Compound; Space group; Case; Theory; Remark; Result; experiment
TiPd2In; P4/mmm; -; r2SCAN+D3(BJ)-ATM; -; "mean density of states in a window of roughly ±0.2 eV centred on E_F 0.523 states/eV per atom; Fermi velocity averaged over the Fermi surface 3.710 10⁵ m/s"; -
D03 triiron aluminide; -; -; r²SCAN; -; V/N 12.1 Å^3/atom; -
orthorhombic cesium lead bromide; Pnma; -0.8% uniaxial strain parallel to [010]; PBEsol; -; V/N 36.6 Å^3/atom; unstrained CsPbBr3 (Pnma): volume 39.66 Å³/atom (293 K, diffraction)
RuPd2NiGe2; P-4m2; -; HSE06; -; mean density of states in a window of roughly ±0.2 eV centred on E_F 0.471 states/eV per atom; -
TiTa2Nb3N6; P3m1; -; PET-OMat-S (machine-learned potential); -; incompressibility 312 GPa; -
MoVS2Se2; P3m1; at 2 GPa; PBEsol+SOC; -; "mean density of states in a window of roughly ±0.2 eV centred on E_F 0.341 states/eV per atom; largest on-site spin moment 0.673 Bohr magnetons; magnitude of the largest atomic orbital magnetic moment 0.002 Bohr magnetons"; -
LaYO2; R-3m; at 4.5 GPa; r²SCAN; -; relative volume change -4.145 %; -
CaCoCu2O4; P4/mmm; -; r²SCAN; doubtful; V/N 12.1 Å^3/atom; -
Hf2ZrIr6Pt3; C2/m; ε_biax = -1.5% in the (001) plane; PET-OMat-S (machine-learned potential); without LO-TO splitting; top zone-centre optical mode 223 1/cm; -
MgCd2ZnTe4; R3m; -; r²SCAN; -; "crystal density 5.158 g/cm³; avg. NN distance r_NN 2.755 Å; cell parameter a 4.540 Å; c 44.63 Å; avg. NN distance at the Cd site (4 neighbors) 2.817 Å"; -
La2Rh; R-3m; ε_biax = -0.8% in the (0001) plane; r²SCAN; -; relative change in the (0001) interplanar spacing 1.658 %; -
Ca2N2S; C2/c; -; PBEsol; -; V/N 16.8 Å^3/atom; -
Ac4N2TeSeI2; Cm; -; r2SCAN+D3(BJ); -; calculated E_gap 1.28 eV; -
Ba4Se3Te; I4/mmm; -; PET-MAD-S 1.6+D3(BJ) (machine-learned potential); -; minimum optical phonon frequency ω_min at the Γ point (imaginary modes negative) 49.77 1/cm; -
WPtAu; P4/nmm; -; HSE06; without LO-TO splitting; top zone-centre optical mode 226 1/cm; -
W2RuPt; Cmmm; -; PBEsol; -; "minimum optical phonon frequency ω_min at the Γ point (imaginary modes negative) 79.10 1/cm; total EPC strength λ 0.360; electron mean free path at room temperature 10.23 nm"; -
MgSe (magnesium selenide); P42/mnm; ε_biax = -0.8% in the (100) plane; PBEsol; without LO-TO splitting; top zone-centre optical mode 313 1/cm; -
MoPAs; Cmc21; ε_biax = -1.5% in the (001) plane; HSE06; -; V/N 15.2 Å^3/atom; -
OsPt2; P-3m1; -; r²SCAN; -; "(ρλ)_ab 4.703 10⁻¹⁶ Ω m²; ρ_0λ along c 6.107 10⁻¹⁶ Ω m²"; -
Ca3Fe2PbO9; P-3m1; -; HSE06; -; calculated E_gap 0.00 eV; -
La2TaNb3Au4; C222; on the lattice of La2TaNb3Ir4; SG4; -; mean density of states in a window of roughly ±0.2 eV centred on E_F 1.377 states/eV per atom; -
CaY2Al9; R-3m; -; SevenNet-l3i5 (machine-learned potential); -; minimum optical phonon frequency ω_min at the Γ point (imaginary modes negative) 57.58 1/cm; -
Al4P2BiSb; P-4m2; -; PET-OMAD-S (machine-learned potential); -; minimum optical phonon frequency ω_min at the Γ point (imaginary modes negative) 48.03 1/cm; -
thortveitite (scandium disilicate); C2/m; ε_biax = -1.5% in the (100) plane; PBEsol; -; "minimum optical phonon frequency ω_min at the Γ point (imaginary modes negative) 134.1 1/cm; ε_∞ (isotropic average) 3.609; zero-frequency electronic refractive index (directional average) 1.900"; unstrained Sc2Si2O7 (thortveitite, C2/m): refractive index 1.809 (single crystal, at 589 nm, greatest principal value)
NaCuSe; P63/mmc; -; HSE06; -; "crystal density 4.501 g/cm³; avg. NN distance r_NN 2.644 Å; cell parameter a 4.139 Å; c 8.232 Å; avg. NN distance at the Na site (12 neighbors) 3.154 Å"; -
W3MoS2Se6; P3m1; ε_biax = -0.75% in the (0001) plane; GFN1-xTB (tight binding); "doubtful: it relaxed to a cell whose proportions differ from the given one's by over 8%; without LO-TO splitting"; top zone-centre optical mode 441 1/cm; -
In3Ga3Sb5As; P3m1; -; HLE16; -; calculated E_gap 0.00 eV; -
Li2TlPO4; I-42m; -; HISS+SOC; -; "calculated minimum direct band gap 4.809 eV; hole conductivity effective mass (directional harmonic mean) 0.888 m_0; second-order elastic constant C11 95.88 GPa; second-order elastic constant C12 77.25 GPa; second-order elastic constant C13 41.66 GPa; second-order elastic constant C33 96.35 GPa"; -
Mg4SnZnO6; C2/m; -; PBEsol; -; CBM effective mass 0.82 m_0; -
BaSr2ZnSi2O8; P-3m1; -; PBEsol; -; CBM effective mass 0.39 m_0; -
Ga2S3 (gallium(III) sulfide); Imm2; -; B3PW91; -; calculated E_gap 2.93 eV; Ga2S3 (Cc): band gap 3.4 eV
Mg2SiO4 (magnesium orthosilicate); Cmc21; ε_biax = +1.2% in the (001) plane; SevenNet-l3i5 (machine-learned potential); -; V/N 9.1 Å^3/atom; unstrained Mg2SiO4 (Pnma): volume 10.37 Å³/atom (diffraction)